In experiments on Al (Fm-3m), the volume is 16.41 Å³/atom (diffraction). cubic Al (aluminum) (Fm-3m, #225) was studied in DFT (PBEsol), where its average volume per atom equals 16.2 A^3/atom.
When unstrained GaP (F-43m) is measured, the electron mass is 0.35 m_e (298 K). Within DFT (PBEsol), zinc-blende GaP (F-43m) (-0.5% biaxial strain in the (001) plane) is found to have an electron effective mass m* of 0.31 m_0.
rhombohedral NbTaC<sub>2</sub> (R-3m, #166) was studied in DFT (LDA), where its mean density of states in a window of roughly ±0.2 eV centred on E<sub>F</sub> equals 0.336 states/eV per atom and its average Fermi velocity equals 7.497 10⁵ m/s.
When unstrained CeO2 (Fm-3m) is measured, the volume is 13.18 Å³/atom (298 K, diffraction). Within SevenNet-0 (machine-learned potential), ceria (CeO<sub>2</sub>) (Fm-3m, #225) (under uniaxial strain of +1% in the [111] direction) is found to have an average volume per atom of 13.6 A^3/atom.